Simulation summary

Q: What does HSE06 give for Ge2MoN4 (space group P-6m2) (carriers: electrons) (remark: or more)?
A: The electron mass in HSE06, in the heaviest direction is 50 mₑ.

Task: estimate the DD-r2SCANH with spin-orbit coupling result for Al2AsO8P (space group P3_221).
Answer: excess of the least direct gap over the band gap by DD-r2SCANH 0.06 eV

Q: What does r²SCAN give for NiPt3 (space group P6_3/mmc)?
A: The volume is 14.5 Å³/atom.

Q: What does r²SCAN give for RhCuBe2 (space group P4/mmm)?
A: The magnetic moment is 0.00 μB/atom.

Q: What does r²SCAN give for Cs4Se3Zn (space group P2_1/m)?
A: The volume is 42.6 Å³/atom.

Q: What does HSE06 give for Ag3NO3Se (space group R3c)?
A: The magnetic moment is 0.00 μB/atom.

Task: estimate the r2SCAN+rVV10 result for the (001) surface of KNiVS4 (space group P42/mnm) (no spin).
Answer: surface energy 0.29 J/m2

Task: estimate the r²SCAN result for AlHf3N (space group Cmcm).
Answer: volume 16.6 Å³/atom

Task: estimate the r²SCAN result for Co3Pd (space group P6_3/mmc).
Answer: shear modulus 79 GPa and Young's modulus 210 GPa

Q: What does r²SCAN give for AsGe (space group R-3m)?
A: The volume is 22.7 Å³/atom.

Q: What does r2SCAN+rVV10 give for La2O2Te (space group I4/mmm)?
A: The bulk modulus is 75 GPa.

Q: What does r²SCAN give for BrCd2PSSeZn2 (space group Pc)?
A: The bulk modulus is 52 GPa.

Task: estimate the r²SCAN result for an Ag3As4Ge5P2(111) slab (space group I-42m) (remark: may be polar).
Answer: surface energy 0.81 J/m2

Task: estimate the G0W0 from r2SCAN (with r2SCAN's spin-orbit coupling added) result for NaLa(O2)2 (space group Pc).
Answer: computed least direct gap by G0W0 with spin-orbit coupling 6.38 eV and computed excess of the least direct gap over the band gap by G0W0 with spin-orbit coupling 0.03 eV

Task: estimate the HSEsol result for Cu16Hg8PoSi7Te32 (space group P-42m).
Answer: volume 27.7 Å³/atom

Q: What does PBEsol give for pyrochlore Ge2O7Y2?
A: The shear modulus is 119 GPa and the Young's modulus is 298 GPa.

Q: What does PBEsol give for NbSb3O8 (space group P-1)?
A: The formation energy is -1.79 eV/atom.

Task: estimate the r²SCAN result for AlHf2O7Y (space group Cmcm).
Answer: formation energy -3.71 eV/atom

Task: estimate the r²SCAN result for BaIrO2 (space group Cmcm) (remark: the magnetic order is undecided).
Answer: magnetic moment 0.09 μB/atom

Q: What does r²SCAN give for GeO6Ta2 (space group Cc)?
A: The volume is 12.6 Å³/atom.

Q: What does r²SCAN give for a neutral Sn vacancy in NaSn2I5 (space group Cmcm)?
A: The change of the net moment by a vacancy is 0.00 μB.

Task: estimate the r²SCAN result for a neutral oxygen vacancy defect in thortveitite-type In2O7Si2.
Answer: change of the net moment by a vacancy 0.00 μB

Task: estimate the HSE06 result for NaLiMg4GaAlTe8 (space group P-42m).
Answer: computed least direct gap 2.88 eV and computed band gap with spin-orbit coupling 2.57 eV

Task: estimate the r2SCAN+rVV10 result for Bi3InS6 (space group R3m).
Answer: volume 25.2 Å³/atom

Q: What does r²SCAN give for MgCu3Zn3 (space group I-43m)?
A: The formation energy is -0.04 eV/atom.

Task: estimate the r²SCAN result for a Ca7F48GeTe8(01-12) slab (space group R3m) (remark: perhaps lowered by a distortion).
Answer: surface energy 0.16 J/m2

Q: What does HSE06 give for CaN7 (space group R-3m)?
A: The computed band gap is 0.00 eV.

Q: What does r2SCAN+D4 give for GaSbTe (space group Pbam)?
A: The magnetic moment is 0.00 μB/atom.

Task: estimate the r²SCAN result for AlBiMg2Mo6O24 (space group Pc).
Answer: shear modulus 25 GPa and Young's modulus 56 GPa

Task: estimate the r²SCAN result for AlTaO4 (space group P2/c).
Answer: magnetic moment 0.00 μB/atom

Q: What does HSE06 give for SrSn(PO4)2 (space group C2/c)?
A: The volume is 13.5 Å³/atom.
In experiments on it, the volume is 13.23 Å³/atom (293 K, diffraction).

Task: estimate the r²SCAN result for the (100) surface of ScZrC (space group F-43m).
Answer: surface energy 1.45 J/m2